Computed values

Mo<sub>2</sub>Ta<sub>2</sub>Ge<sub>3</sub>Si<sub>5</sub> [Amm2], constrained to the V<sub>2</sub>Mo<sub>2</sub>Ge<sub>3</sub>Si<sub>5</sub> lattice by DFT (PBE) → mean density of states in a window of roughly ±0.4 eV centred on E<sub>F</sub> 0.269 states/eV per atom
ordered InP<sub>0.4</sub>As<sub>0.6</sub> [R3m] by PBE+D3(BJ) (remark: doubtful: it includes the strain energy of another functional's geometry) → formation energy from the elements -0.18 eV/atom
Ta2NbN3 [P-6] by revPBE → volume per atom 11.7 Å³ per atom
Ti2Si3C5 [P3m1], -0.5% uniaxial strain along [0001] by DFT (PBE) → calculated E<sub>g</sub> 1.23 eV
Ga<sub>3</sub>LiNa<sub>2</sub>S<sub>3</sub>Se<sub>3</sub> [P31m], P31m atomic arrangement with 33% mixed pairs by DFT (PBE) → formation energy from the elements -0.76 eV/atom
Zr<sub>2</sub>TaC<sub>3</sub> [P-6m2] by DFT (PBE) → mean density of states in a window of roughly ±0.4 eV centred on E<sub>F</sub> 0.249 states/eV per atom
MoWS<sub>2</sub>Se<sub>2</sub> [P-6m2], [1-100] axis strained uniaxially by +2% by PET-OMat-S+D3(BJ) (machine-learned potential) → ΔE vs. the undeformed cell 4.237 meV atom⁻¹, uniaxial stress (tension positive) 3.601 GPa
hexagonal germanium dioxide by DFT (PBEsol) → volume per atom 13.6 Å³ per atom; vs experiment: volume = 13.53 Å³/atom (diffraction)